First-principles data

- SrBi2O6 in P-31m: r2SCAN meta-GGA V/N 16.1 Å3/atom; vs experimental value: volume = 15.77 Å³/atom (diffraction)